C12H6O4·2H2O (P-1): calculated and measured properties

Volume. Calculations give 9.64 Å³/atom with r²SCAN+rVV10. In the lab it is 10.78 Å³/atom (293 K, diffraction).